La5MgRe3O16 (P-1): theory against experiment

Volume. Calculations give 12.88 Å³/atom with DFT-r2SCAN. Measurements give 12.86 Å³/atom (diffraction).

Curie-Weiss temperature. Calculations give -29 K with DFT-r2SCAN. Experiment gives -575 K (pillared perovskite).